1. NaBiSe2 [R3m]: r²SCAN atomic volume 27 Å^3/atom
2. Ag1 In1 Ir1 Zr1 [No. 216]: GGA-PBEsol electronic DOS in a window of about ±0.2 eV centered on the Fermi energy 0.714 states/eV per atom, average electron speed at the Fermi level 3.749 10⁵ m/s
3. H1 Na2 Sb1 Sr1 [No. 123], on the lattice of Na2CaSbH: r²SCAN ⟨d$_{NN}$⟩ 2.552 Å, mean bond length between the Sr site and its 2 nearest neighbours 2.510 Å
4. Sc2InAlN4 [Cmmm]: PET-OMat-S (machine-learned potential) ΔE$_f$ -1.1 eV atom⁻¹
5. C3 Ge1 Pb1 Si2 Sn1 [No. 8]: r²SCAN average distance between Si and its 3 nearest neighbours 1.957 Å, average distance between Pb and its 3 nearest neighbours 2.342 Å
6. AlAsO4 [Cmmm]: HSE06 computed direct gap E$_g$,dir 3.670 eV, directionally averaged hole effective mass (harmonic mean) 1.267 mₑ
7. YAlO3 [Imma], -3% uniaxial strain along [100]: r2SCAN+D3(BJ) frequency of the lowest Γ-point optical mode (negative values denote imaginary frequencies) 85.18 cm^-1, direction-averaged optical dielectric constant 3.941, zero-frequency electronic refractive index (directional average) 1.985 [measured: unstrained YAlO3 (Pnma): refractive index 1.96; unstrained YAlO3 (orthorhombic distorted perovskite (Pbnm), Pnma): electronic permittivity 3.7 (single crystal, along c, 300 K, spectroscopic ellipsometry)]
8. stannite-type copper zinc germanium sulfide, under uniaxial strain of +0.8% in the [001] direction: r²SCAN frequency of the lowest Γ-point optical mode (negative values denote imaginary frequencies) 82.89 cm^-1
9. Ir1 Pt3 Si8 [No. 221]: MS-B86bl ΔE$_f$ -0.5 eV atom⁻¹
10. PtS [P42/mmc]: HLE17 computed energy band gap 0.3 eV [measured: optical gap 0.8 eV (tetragonal, B17, polycrystal)]
11. Hf1 Nb1 P2 [No. 160]: r²SCAN electron-phonon resistivity at 300 K 43 micro-ohm cm
12. Ge1 In1 Mn2 [No. 107]: GGA-PBEsol bulk modulus K 146 GPa